Computed values

Sc$_{3}$Tl$_{2}$InSe$_{6}$ (space group C2/m, monoclinic) was studied in r2SCAN+rVV10 (remark: doubtful), where its m$_{e}$* equals 0.79 m0. Within B1WC, wolframite NiWO$_{4}$ (remark: not the ground state) is found to have a computed VBM–CBM gap of 2.97 eV. In the lab, NiWO4 (P2/c) shows a band gap of 3.0 eV (monoclinic wolframite, powder, 300 K, optical absorption). BaIn$_{2}$Ga$_{2}$ (space group I4/mmm, tetragonal) was studied in LDA, where its average volume per atom equals 24.2 Å³/atom. Within LDA, CuMoO4-III (space group P-1) (-3% biaxial strain in the (010) plane) (remark: not the ground state) is found to have a mean density of states in a window of roughly ±0.4 eV centred on E$_{F}$ of 0.392 states/eV per atom and a largest local spin magnetic moment μ$_{spin}$ of 0.000 μB.